rhombohedral MoAsF in R3m by MACE-MPA-0+D3(BJ) (machine-learned potential) => volume 20 Å³ per atom
tetragonal Sn2AsP in P4/mmm by DFT-PBE => volume 23 Å³ per atom
cubic Li3NaH4 in Pm-3m by DFT-PBEsol => volume 10 Å³ per atom
monoclinic Mg4Se3Te in Cm by PET-OMat-S+D3(BJ) (machine-learned potential) => volume 28 Å³ per atom
tetragonal SnGeO4 in I41md by PBE+D3(BJ) => volume 11 Å³ per atom
NiAs-type chromium monoantimonide in P63/mmc by MACE-MPA-0 (machine-learned potential) => volume 21 Å³ per atom; vs experiment: volume 19.88 Å³/atom (diffraction)
NbWSi4 in P-1 by DFT-PBEsol => volume 14 Å³ per atom
monoclinic Ge5Sn2C5 in Pm by DFT-r2SCAN => volume 16 Å³ per atom